crystal; space group; case; theory; remark; result; expt.
Ca2TeH2; I4/mmm; -; PBEsol; -; theoretical smallest direct gap 1.624 eV; -
Mg3NiO4; Pm-3m, cubic; +3% strain applied along the [110] axis; rigid-ion Morse (force field); -; "highest zone-centre vibration of the computed cell 689.5 cm⁻¹; energy relative to the unstrained cell 6.516 meV/atom; uniaxial stress, positive in tension 7.216 GPa"; -
Cu2SiSeS3; P1, triclinic; -; r2SCAN; -; lowest optical phonon at the zone centre (negative if imaginary) 89.56 cm⁻¹; -
InAl5P6; R3, rhombohedral; -; SCAN; -; theoretical smallest direct gap 2.586 eV; -
Rb5NaS2Te; P4/mmm, tetragonal; -; PBEsol; -; "mean electronic relative permittivity 3.052; long-wavelength refractive index (mean over directions) 1.747"; -
Sr2MnO4; I4/mmm; -1.2% biaxial strain in the (100) plane; SevenNet-l3i5 (machine-learned potential); not the ground state; volume 13.2 Å³ per atom; unstrained Sr2MnO4 (I4/mmm): volume 12.80 Å³/atom (diffraction)
Ti2VSi2; P4/mbm, tetragonal; +1% strain applied along the [110] axis; HSE06; -; "density of states within about 0.2 eV of the Fermi level 0.361 states/eV per atom; energy relative to the unstrained cell 1.306 meV/atom; uniaxial stress, positive in tension 2.897 GPa"; -
La3SnC; Imm2, orthorhombic; at the lattice parameters of La3SnO; PBEsol; -; theoretical band gap 0.00 eV; -
K2HgSiSe4; I-42m, tetragonal; -; PBEsol+D3; -; volume 25.6 Å³ per atom; -
ordered Cd0.25Hg0.25Zn0.5Te; R3m, rhombohedral; -; HISS; -; theoretical band gap 1.38 eV; -
TaCuAl; I4mm, tetragonal; -; LDA; -; "density of states within about 0.2 eV of the Fermi level 0.404 states/eV per atom; mean Fermi velocity 5.195 10⁵ m/s"; -
CsTlIn2I4; P2/m, monoclinic; +1% strain applied along the [010] axis; r2SCAN; without LO-TO splitting; highest zone-center phonon frequency 77 cm⁻¹; -
SrRuFeB2; I-4m2, tetragonal; -; r2SCAN; -; "density 5.639 g/cm³; mean distance to the nearest neighbour 2.302 Å; lattice constant a 3.819 Å; lattice constant c 10.75 Å; mean distance from the Ru site to its 4 nearest neighbours 2.053 Å"; -
Ca2GeO4; Fddd, orthorhombic; -; PET-OMat-S (machine-learned potential); -; bulk modulus 90 GPa; -
Ag8CuNi; Cmmm, orthorhombic; -3% (001) biaxial strain; PET-OMAD-S (machine-learned potential); -; "energy relative to the unstrained cell 11.65 meV/atom; mean in-plane stress, positive in tension -4.400 GPa"; -
RbBC; P63/mmc; -; LDA; without LO-TO splitting; highest zone-center phonon frequency 800 cm⁻¹; -
LaSc4P4As; Imm2; -; HSE06; -; theoretical band gap 0.00 eV; -
TiRh7; Fm-3m, cubic; -; LDA; -; volume 13.3 Å³ per atom; -
CaLaPdZn2; C2; -; PBEsol; -; "density of states within about 0.4 eV of the Fermi level 0.629 states/eV per atom; highest zone-centre vibration of the computed cell 230.7 cm⁻¹; energy of mixing from Ca2PdZn2 and La2PdZn2 in the Immm structure 13.33 meV/atom"; -
MgAuPd2; P4/mmm, tetragonal; -; EAM (force field); -; volume 16.5 Å³ per atom; -
Ga7P5As2; R3m, rhombohedral; -; PET-OMat-S (machine-learned potential); -; volume 21.7 Å³ per atom; -
GdNiAs; P63/mmc; -; SevenNet-0 (machine-learned potential); -; formation energy -1.07 eV per atom; -
Lu2PbI2; R-3m, rhombohedral; -2.25% biaxial strain parallel to (0001), zero out-of-plane strain; r²SCAN+D3(BJ); -; "mean distance to the nearest neighbour 3.009 Å; shortest distance from Pb to its first shell of neighbours 2.953 Å; longest distance from Pb to its first shell of neighbours 2.953 Å"; -
D019 TiAl3; -; -; LDA; -; formation energy -0.35 eV per atom; TiAl3 (I4/mmm): formation enthalpy -142.26 kJ/mol (298 K)